Formula & Space group & Case & Theory & Remark & Result & measured \\
\hline
NbZr3Si2Ge2 & Pm & - & DFT-PBE & - & mean distance from the Nb site to its 7 nearest neighbours 2.761 Å & - \\
hcp Ru & P6$_3$/mmc & - & DFT-PBEsol & doubtful & elastic constant C13 187.8 GPa & C13 = 168.2 GPa (hcp, single crystal, 298 K) \\
Ag6GaBi & Pmm2 & -0.75% biaxial strain in the (001) plane & DFT-PBE & - & lattice constant a 3.141 Å; lattice constant b 9.568 Å; lattice constant c 5.245 Å; density 9.754 g/cm³; mean distance to the nearest neighbour 2.917 Å; shortest distance from Ga to its first shell of neighbours 3.002 Å & - \\
NiAl$_2$ & P$\bar{3}$m1 & +1% biaxial strain in the (0001) plane & DFT-r2SCAN & - & lowest optical phonon at the zone centre (negative if imaginary) 175.2 cm⁻¹ & - \\
MgAgCu & Imma & - & EAM (force field) & - & volume 17.5 Å³ per atom & - \\
InTe & P6$_3$/mmc & at 2 GPa & PET-OMat-S+D3(BJ) (machine-learned potential) & - & elastic constant C44 4.53 GPa & - \\
PbAl2HfO6 & Imm2 & - & WC & - & mean electron mass 1.12 electron masses & - \\
bcc Fe & Im$\bar{3}$m & - & DFT-r2SCAN & - & net moment 2.70 μB per atom & saturation moment per atom = 2.22 μB (magnetization) \\
cubic Rb$_2$KFeF$_6$ & - & - & CHGNet 0.3.0 (machine-learned potential) & - & volume 18.4 Å³ per atom & volume = 17.44 Å³/atom (293 K, diffraction) \\
MnTe & P6$_3$/mmc & - & DFT-PBEsol & not the ground state; doubtful & net moment 1.85 μB per atom & - \\
ZnPbO2 & P4mm & +1.6% uniaxial strain along [110], other dimensions held & GLLB-SC & - & computed smallest direct gap 3.638 eV & - \\
BiTeCl & - & ultrathin sheet, -0.8% uniaxial strain along a shortest lattice vector & HSE06+D3(BJ) & - & computed band gap 2.50 eV & - \\
Al$_3$InP$_4$ & P$\bar{4}$3m & -0.5% biaxial strain in the (001) plane & DFT-PBEsol & - & computed smallest direct gap 1.603 eV & - \\
h-BN & P6$_3$/mmc & - & DFT (LDA) & - & elastic constant C33 53.91 GPa; elastic constant C44 6.75 GPa; Poisson's ratio (Hill average) 0.234 & C33 = 27 GPa (hexagonal layered, inelastic x-ray scattering), C44 = 7.7 GPa (hexagonal layered, inelastic x-ray scattering), Poisson's ratio = 0.23 (hexagonal) \\
In$_2$SeS & - & ultrathin sheet & HSE03 & - & computed smallest direct gap 2.259 eV & - \\
Sc$_2$H$_3$Br$_3$ & R32 & - & r2SCAN+D3(BJ) & doubtful: it includes the strain energy of another functional's geometry & energy of formation -1.25 eV per atom & - \\
Sn$_2$GeSi & I2$_1$2$_1$2$_1$ & - & PET-OMat-S (machine-learned potential) & - & shear modulus (Hill average) 30.71 GPa; Young's modulus (Hill average) 76.00 GPa & - \\
Pd6Si2Ge & P3 & - & DFT-PBE & doubtful: it includes the strain energy of another functional's geometry & energy relative to the P-6 order 17.97 meV/atom & - \\
Mg$_2$CuO$_3$ & Immm & - & DFT-PBE & - & longest distance from Mg to its first shell of neighbours 2.122 Å & - \\
RuIr$_2$NiSi$_8$ & Cm & on the lattice of RuCo2NiSi8 & DFT-PBE & - & density of states within about 0.4 eV of the Fermi level 0.321 states/eV per atom & - \\
HfSiO4 & P-6m2 & - & HSE06@PBE & - & computed band gap 6.36 eV & HfSiO4 (amorphous): band gap = 6.0 eV \\
paraelectric LiNbO3 & R-3c & -3% biaxial strain in the (0001) plane & WC & - & volume 10.3 Å³ per atom & unstrained LiNbO3 (R-3c): volume = 10.29 Å³/atom (diffraction) \\
TiO$_2$ & P6$_2$22 & on the lattice of SnO2 & DFT-PBE & - & mean distance to the nearest neighbour 1.891 Å; mean distance from the Ti site to its 4 nearest neighbours 1.891 Å & - \\
ZnN2H4S & P21 & - & DFT-PBEsol & - & mean electron mass 0.63 electron masses & - \\